{"compound": "CuCo", "space_group": "P-6m2", "system": "uniaxial strain ∥ [11-20]: -1.6%", "method": "GGA-PBEsol", "density of states within about 0.2 eV of the Fermi energy [states/eV per atom]": 1.025, "average electron speed at the Fermi level [10⁵ m/s]": 3.151, "spin polarization near E_F [%]": -67.81, "largest single-site spin moment (m_max) [μB]": 1.684, "E(ε) − E(0) [meV atom⁻¹]": 2.521}
{"compound": "ZnHgSeTe", "space_group": "R3m", "method": "Stillinger-Weber (force field)", "incompressibility [GPa]": 56}
{"compound": "β-CuPd", "method": "GGA-PBEsol", "average electron speed at the Fermi level [10⁵ m/s]": 3.713}
{"compound": "In4AuNi7", "space_group": "P-6m2", "system": "external pressure of 16 GPa", "method": "PW91", "density of states within about 0.4 eV of the Fermi energy [states/eV per atom]": 0.586}
{"compound": "cubic perovskite TiSrO3", "system": "at the lattice parameters of BaTiO3", "observed": "unstrained TiSrO3 (cubic perovskite, Pm-3m): band gap = 3.2 eV", "method": "GW (G₀W₀@PBEsol)", "calculated band gap [eV]": 3.2}
{"compound": "Mg2CdZnS4", "space_group": "Pm", "method": "GLLB-SC", "calculated E_g^dir [eV]": 3.794}
{"compound": "TiSiO4", "space_group": "F-43m", "method": "SevenNet-0 (machine-learned potential)", "remark": "without LO-TO splitting", "ω_max(Γ) [cm-1]": 1060}
{"compound": "CoS", "space_group": "P4/nmm", "system": "at the lattice parameters of FeS", "method": "DFT-LDA", "magnetic moment [μB per atom]": 0.2}
{"compound": "Sb2AsPSe8", "system": "sheet", "method": "GGA-PBEsol", "remark": "doubtful: the gap is so narrow that the bands may be inverted", "electron effective mass m* [m0]": 0.27}
{"compound": "In2SeS", "space_group": "Pm", "system": "uniaxial strain ∥ [100]: -2%", "method": "PBE+D3(BJ)", "lowest optical phonon frequency at Γ (imaginary shown as negative) [cm-1]": 39.99}
{"compound": "MoWSn2Se8", "space_group": "Imm2", "system": "uniaxial strain ∥ [001]: -2.4%", "method": "GGA-PBEsol", "density of states within about 0.4 eV of the Fermi energy [states/eV per atom]": 0.274}
{"compound": "Mo3NbSe8", "space_group": "Pmm2", "system": "uniaxial strain ∥ [001]: -3%", "method": "PBE+D3(BJ)", "density of states within about 0.4 eV of the Fermi energy [states/eV per atom]": 0.293, "E(ε) − E(0) [meV atom⁻¹]": 9.817, "uniaxial stress (tension positive) [GPa]": -5.194}
{"compound": "CuNb2", "space_group": "P4/mmm", "method": "revPBE", "density of states within about 0.2 eV of the Fermi energy [states/eV per atom]": 0.716, "average electron speed at the Fermi level [10⁵ m/s]": 4.365}
{"compound": "MgGe2TiTe5", "space_group": "P3m1", "system": "shear strain of +0.75% between the [1-100] and [0001] directions", "method": "LAK", "density of states within about 0.2 eV of the Fermi energy [states/eV per atom]": 0.318, "spin polarization near E_F [%]": 54.40, "largest single-site spin moment (m_max) [μB]": 0.366}
{"compound": "MnTe", "space_group": "P63/mmc", "system": "external pressure of 1 GPa", "observed": "MnTe (P63/mmc) at ambient pressure: volume = 25.20 Å³/atom (diffraction)", "method": "MACE-MPA-0 (machine-learned potential)", "average volume per atom [A^3/atom]": 23}
{"compound": "AgBi3", "space_group": "Pm-3m", "method": "MACE-MPA-0 (machine-learned potential)", "lowest optical phonon frequency at Γ (imaginary shown as negative) [cm-1]": -33.71}